Simulation summary

| Crystal | Symmetry | System | observed | Method | Remark | Result |
|---|---|---|---|---|---|---|
| V2TiCN2 | P3m1 | - | - | HSE06 hybrid DFT | - | total magnetic moment per atom 0.32 μB per atom |
| ThCr2Si2-type SrCo2Si2 | I4/mmm | +1% biaxial strain in the (001) plane, other dimensions held | - | HSE06 hybrid DFT | - | N(E) within ~0.2 eV of EF 0.203 states/eV per atom; total energy per atom referenced to zero strain 2.956 meV atom⁻¹; mean in-plane stress σ∥ (positive = tensile) 2.852 GPa |
| tantalum(V) oxide (Ta2O5) | Pmmn | -1.5% uniaxial strain along [010] | unstrained Ta2O5 (phase not stated): band gap = 3.85 eV (crystalline) | HSE06 hybrid DFT | - | calculated energy band gap 3.91 eV |
| Pb2HfTiO6 (lead hafnium titanium oxide) | Cm | - | - | LDA+U | - | harmonic average of the effective mass of holes over crystal directions 1.150 m₀; energy relative to the composition-weighted average of PbHfO3 and PbTiO3 in their Ima2 forms 6.000 meV atom⁻¹ |
| Ag-Zn-Bi compound AgZnBi | C2/m | - | - | MACE-MPA-0 (machine-learned potential) | without LO-TO splitting | maximum zone-center phonon frequency (no LO-TO splitting) 139 cm⁻¹ |
| HfPd6Zn | P4/mmm | +1.5% biaxial strain in the (001) plane, other dimensions held | - | DFT (PBEsol) | - | N(E) within ~0.2 eV of EF 0.834 states/eV per atom; total energy per atom referenced to zero strain 8.099 meV atom⁻¹; mean in-plane stress σ∥ (positive = tensile) 5.535 GPa |
| BeGeN2 | I-42d | - | - | AFQMC | - | E_coh 5.094 eV/atom |
| K2HgSnSe4 (potassium mercury tin selenide) | I-42m | +3% biaxial strain in the (001) plane | - | SG4 | - | total energy per atom referenced to zero strain 6.379 meV atom⁻¹; mean in-plane stress σ∥ (positive = tensile) 1.177 GPa |
| elemental bromine (Br) | I4/m | - | Br (Cmce): volume = 31.89 Å³/atom (5 K, diffraction) | rVV10 | - | V/N 35.1 Å3/atom |
| In2PBi | P3m1 | - | - | r²SCAN+D4 | doubtful: it includes the strain energy of another functional's geometry | formation enthalpy -0.11 eV/atom |
| InTaO4 | Cmmm | +1% uniaxial strain along [100] | - | HSE06 hybrid DFT | - | calculated direct band gap 4.015 eV |
| SrMnSnSb (strontium manganese tin antimonide) | Cmcm | - | - | HSE06 hybrid DFT | - | V/N 29.4 Å3/atom |
| Ba2Ga3Si (barium gallium silicide) | P-6m2 | - | - | AM05 | doubtful: it includes the strain energy of another functional's geometry | formation enthalpy -0.46 eV/atom |
| 3C-carborundum | - | - | volume = 10.35 Å³/atom (diffraction) | DFT-LDA | - | V/N 10.1 Å3/atom |
| Ba4Y3LuO10 (barium yttrium lutetium oxide) | Cm | - | - | r²SCAN+D3(BJ)-ATM | - | energy relative to the composition-weighted average of Ba2Lu2O5 and Ba2Y2O5 in their Ima2 forms -1.784 meV atom⁻¹ |
| Hf-Nb-Cr compound HfNbCr4 | F-43m | +3% biaxial strain in the (110) plane, other dimensions held | - | MACE-MPA-0 (machine-learned potential) | - | total energy per atom referenced to zero strain 36.28 meV atom⁻¹; mean in-plane stress σ∥ (positive = tensile) 12.56 GPa |
| Cs2SF4Cl2 | I4/m | - | - | DFT (PBEsol) | - | harmonic average of the effective mass of holes over crystal directions 3.538 m₀ |
| Hf2CSi | Pmn21 | - | - | PET-OMat-S (machine-learned potential) | without LO-TO splitting | maximum zone-center phonon frequency (no LO-TO splitting) 579 cm⁻¹ |
| ZnHfN2 (zinc hafnium nitride) | R-3m | - | - | DFT (PBEsol) | - | minimum optical phonon frequency ω_min at the Γ point (imaginary modes negative) 57.27 cm⁻¹; mean electronic dielectric constant ε∞ 9.183; mean long-wavelength refractive index 3.030; birefringence Δn (ne − no) -0.322 |
| Ta2As3P | P1 | - | - | MACE-MPA-0 (machine-learned potential) | - | V/N 17.6 Å3/atom |
| Pb2ZnSSe2 | Imm2 | - | - | MACE-MPA-0 (machine-learned potential) | - | formation enthalpy -0.45 eV/atom |
| chalcopyrite CuBS2 | - | +1.5% uniaxial strain along [001] | CuBS2 (I-42d): optical gap = 3.61 eV (at an unstated temperature, by diffuse reflectance, on a powder) | PBEsol+D3 | - | calculated energy band gap 1.77 eV |
| Ca3As2P | P-62m | - | - | r2SCAN meta-GGA | - | calculated energy band gap 0.16 eV |
| La-Zn compound LaZn4 | I4/mmm | on the lattice of LaAu4 | - | HSE12 | - | calculated energy band gap 0.00 eV |
| Mg3SSe2 | Immm | - | - | r2SCAN meta-GGA | - | longest S–neighbour distance in the first coordination sphere 2.690 Å |
| MgAs2 (magnesium arsenide) | I4122 | at 2 GPa | - | DFT (PBEsol) | without LO-TO splitting | maximum zone-center phonon frequency (no LO-TO splitting) 323 cm⁻¹ |
| Hg3Mg2SeTe4 | R3m | - | - | DFT (PBEsol) | without LO-TO splitting | maximum zone-center phonon frequency (no LO-TO splitting) 260 cm⁻¹ |
| ReFeB2 | Amm2 | - | - | MS-B86bl | - | N(E) within ~0.2 eV of EF 0.513 states/eV per atom; mean Fermi speed 3.718 10⁵ m/s; spin polarization ratio near the Fermi energy -24.99 %; maximum site-projected spin moment 1.766 Bohr magnetons |
| ZnHg2SeTe2 | Imm2 | at 6 GPa | - | r2SCAN meta-GGA | - | V/N 28.0 Å3/atom |
| titanium mononitride (TiN) | P63/mmc | started as NiAs type | TiN (Fm-3m): density = 5.29 g/cm³ | r2SCAN meta-GGA | - | density 5.233 g/cc; ⟨dNN⟩ 2.143 Å; cell length a 2.972 Å; c-axis lattice parameter 5.133 Å; minimum distance from Ti to any other atom 2.143 Å |
| Tl2MnSnS4 | I-42m | - | - | r²SCANh | - | V/N 25.5 Å3/atom |
| NaYSSe | Cmmm | - | - | LDA+U | - | calculated direct band gap 1.552 eV |